Benchmark for C2H6BiN9OS (P-1)

Volume. Calculations give 11.32 Å³/atom with r²SCAN+rVV10. In the lab it is 11.63 Å³/atom (173 K, diffraction) and 11.77 Å³/atom (298 K, diffraction).